r2SCAN predicts that CdHgSTe (space group R3m) (-1.2% biaxial strain in the (10-10) plane) has an atomic volume of 30.0 A^3/atom. r2SCAN+D3(BJ) predicts that InZn2Ti3 (space group Cmmm, No. 65) has an atomic volume of 16.3 A^3/atom. LDA gives Al3GaN4 (space group P3m1, No. 156) an atomic volume of 10.5 A^3/atom. MACE-MPA-0 (machine-learned potential) gives ScO2 (space group P-1) an atomic volume of 11.4 A^3/atom. r2SCAN+D3(BJ) gives Ga2Sr3As4 (space group C2/c, No. 15) an atomic volume of 26.6 A^3/atom. r2SCAN gives RhRu7 (space group Fm-3m, No. 225) an atomic volume of 13.6 A^3/atom. r2SCAN gives In2AgLa (space group R3m, No. 160) an atomic volume of 25.1 A^3/atom. BEEF-vdW predicts that B27 TiSi has an atomic volume of 14.8 A^3/atom. vdW-DF2 gives chalcopyrite ZnSiP2 (space group I-42d, No. 122) an atomic volume of 20.5 A^3/atom. PET-OMat-S (machine-learned potential) predicts that Zn4BeS3Te2 (space group R3m, No. 160) (-1% (10-10) biaxial strain) has an atomic volume of 22.3 A^3/atom. r2SCAN predicts that ZrPtGe (space group P63mc) has an atomic volume of 18.0 A^3/atom. In experiments on ZrPtGe (Pnma), the volume is 16.91 Å³/atom (295 K, diffraction). PET-OMAD-S (machine-learned potential) gives GaIn3 (space group Pm-3m, No. 221) an atomic volume of 23.8 A^3/atom. r2SCAN gives Cd3MgS3Se (space group P3m1, No. 156) an atomic volume of 25.6 A^3/atom. r2SCAN predicts that TiSi2C3 (space group Pmm2, No. 25) has an atomic volume of 11.3 A^3/atom. rMS-RPBEl predicts that MoAu3 (space group P63/mmc) has an atomic volume of 16.8 A^3/atom. r2SCAN+D3(BJ) gives GaS (space group R3m, No. 160) (+1.5% (0001) biaxial strain) an atomic volume of 21.9 A^3/atom. In experiments on unstrained GaS (P63/mmc), the volume is 21.57 Å³/atom (diffraction). LDA predicts that Be2SSe (space group P-4m2, No. 115) has an atomic volume of 15.1 A^3/atom. HISS predicts that Sn5GeSi3C (space group Cm, No. 8) has an atomic volume of 24.3 A^3/atom. PBEsol gives Li3Tl2Br5 (space group C2/m) (+0.5% biaxial strain in the (001) plane) an atomic volume of 26.8 A^3/atom. HSE06 predicts that NaCl-type ZnSe (+2% (001) biaxial strain) has an atomic volume of 19.4 A^3/atom. Measurements on unstrained ZnSe (F-43m) find a volume of 22.76 Å³/atom (diffraction). PBEsol gives Si7C (space group P-4m2, No. 115) (+0.5% (001) biaxial strain) an atomic volume of 17.3 A^3/atom. PBEsol predicts that SnHf2SiO8 (space group C2/m) has an atomic volume of 11.2 A^3/atom. OFR2 predicts that CdZnMg2Te4 (space group Pm, No. 6) (-2.4% (001) biaxial strain) has an atomic volume of 31.1 A^3/atom. rMS-RPBEl predicts that PdPt6Ti (space group P4/mmm, No. 123) (pressure: 5 GPa) has an atomic volume of 14.6 A^3/atom.